Simulation summary

We ran hybrid DFT (HSE06) on SrCu2GeP (I4mm) and found that its N(E) within ~0.2 eV of EF is 0.193 states/eV per atom. We ran hybrid DFT (HSE06) on CsIn4I5 (I4/m) and found that its calculated Eg is 2.5 eV. When VIr3 (Pmmn) is calculated with MACE-MPA-0 (machine-learned potential), the relative energy vs. the P63/mmc polymorph is 55.47 meV atom⁻¹. When VWSe2Te2 (P-6m2) is calculated with r2SCAN+rVV10, the total magnetic moment per atom is 0.2 Bohr magnetons per atom. When KClF2 (R-3m) is calculated with MS1 (remark: doubtful), the hole effective mass (harmonic mean over directions) is 3.752 m_e. When Lu2PdAg (P4/mmm) (+0.5% [110] uniaxial strain) is calculated with hybrid DFT (HSE06), the atomic volume is 22 A^3/atom. We ran hybrid DFT (HSE06) on CaInAlTe4 (P4/nbm) and found that its calculated Eg is 1.2 eV. When ZrIr2In (Pmmm) is calculated with vdW-DF3-opt1, the atomic volume is 17 A^3/atom. When Nb5Ni (Cmmm) is calculated with optB86b-vdW, the N(E) within ~0.2 eV of EF is 1.013 states/eV per atom. We ran vdW-DF3-opt2 on SbBiTeSe2 (Cm) and found that its calculated Eg is 0.5 eV. In the lab, SbBiTeSe2 (alloy, R-3m) shows a band gap of 0.16 eV (300 K, onset of infrared transmittance). When Sc2RuPt (P4/mmm) (+2% (100) biaxial strain) is calculated with DFT (PBEsol), the E_strain is 12.29 meV atom⁻¹ and the direction-averaged in-plane stress σip (positive for tension) is 5.846 GPa. When CsNaOsO4 (I-4) is calculated with DFT (LDA) (remark: doubtful), the one-third of the trace of the high-frequency dielectric tensor is 2.685 and the mean long-wavelength refractive index is 1.639. When YFCl2 (P63/mmc) (on the lattice of YFBr2) is calculated with HSE06+D3, the average nearest-neighbor distance ⟨dNN⟩ is 2.577 angstrom and the ⟨dNN⟩ (Cl site, 6-fold coordination) is 2.869 angstrom. We ran hybrid DFT (HSE06) on Ti2HfN3 (Immm) and found that its Debye temperature from elastic constants is 699.2 K. We ran PET-OMat-S (machine-learned potential) on InAl5 (Pmmm) (remark: doubtful: it relaxed to a cell whose proportions differ from the given one's by over 8%) and found that its shear modulus (VRH average) is 14.86 GPa, its Young's modulus (Voigt–Reuss–Hill average) is 40.95 GPa, its VRH Poisson's ratio is 0.378, its polycrystalline P-wave velocity is 4.519 km s⁻¹, its S-wave velocity of the polycrystalline material is 2.002 km s⁻¹ and its Debye temperature from elastic constants is 253.7 K. When Cu4ZrS4 (I-42m) is calculated with DFT (PBEsol), the calculated Eg (direct) is 1.636 eV. We ran PET-OMat-S (machine-learned potential) on Y4GePTe2 (P2/m) and found that its shear modulus (VRH average) is 40.41 GPa, its Young's modulus (Voigt–Reuss–Hill average) is 100.5 GPa, its maximum phonon frequency at Γ (simulation cell) is 266.4 1/cm, its VRH Poisson's ratio is 0.243, its polycrystalline P-wave velocity is 4.639 km s⁻¹ and its S-wave velocity of the polycrystalline material is 2.702 km s⁻¹. When KCuTe (P-6m2) is calculated with CAM-B3LYP, the calculated Eg is 4.2 eV. We ran PET-OMat-S (machine-learned potential) on VZrTaO6 (P4_2nm) and found that its C44 is 59.29 GPa, its VRH Poisson's ratio is 0.325, its polycrystalline P-wave velocity is 6.917 km s⁻¹, its S-wave velocity of the polycrystalline material is 3.522 km s⁻¹ and its Debye temperature from elastic constants is 512.5 K. We ran hybrid DFT (HSE06) on WC-type zirconium monotelluride (-0.75% [11-20] uniaxial strain) and found that its lowest optical-branch frequency at the BZ center (negative for an imaginary mode) is 208.5 1/cm. When CaZrIr (P4/nmm) is calculated with PET-OMat-S (machine-learned potential), the C44 is 13.48 GPa, the VRH Poisson's ratio is 0.369, the polycrystalline P-wave velocity is 3.578 km s⁻¹, the S-wave velocity of the polycrystalline material is 1.628 km s⁻¹ and the Debye temperature from elastic constants is 186.8 K. We ran DFT (r2SCAN) on BaSrCaF6 (Imm2) and found that its formation enthalpy is -4.2 eV atom⁻¹. When TiRhCuGa (F-43m) is calculated with DFT (LDA), the atomic volume is 13 A^3/atom. We ran GAM on CsAg2Cl3 (Immm) (using the RbAg2Cl3 cell parameters) and found that its lowest optical-branch frequency at the BZ center (negative for an imaginary mode) is 19.84 1/cm, its one-third of the trace of the high-frequency dielectric tensor is 3.229 and its mean long-wavelength refractive index is 1.797. When Ga3AlBAs5 (Imm2) is calculated with DFT (r2SCAN), the electron effective mass is 0.14 m_e. When Ca3Pt2Au (P4/mmm) is calculated with DFT (LDA) (remark: doubtful: it includes the strain energy of another functional's geometry), the formation enthalpy is -0.9 eV atom⁻¹. We ran HISS on La5LuIn2N2 (I4/mmm) and found that its atomic volume is 26 A^3/atom. When Sc2TaNbGe2 (P-4m2) is calculated with rev-vdW-DF2, the calculated Eg is 0.0 eV. We ran HISS on VRh (Cmmm) (remark: without LO-TO splitting) and found that its highest-frequency Γ mode without LO–TO splitting is 387 1/cm. We ran PET-OMat-S (machine-learned potential) on NbOsSb (F-43m) and found that its atomic volume is 20 A^3/atom. We ran DFT (PBEsol) on ZrTi2Nb6 (Fmmm) (remark: doubtful: it relaxed to a cell whose proportions differ from the given one's by over 8%) and found that its atomic volume is 18 A^3/atom. We ran vdW-DF2 on Ta2GeC (P6_3/mmc) (remark: without LO-TO splitting) and found that its highest-frequency Γ mode without LO–TO splitting is 567 1/cm.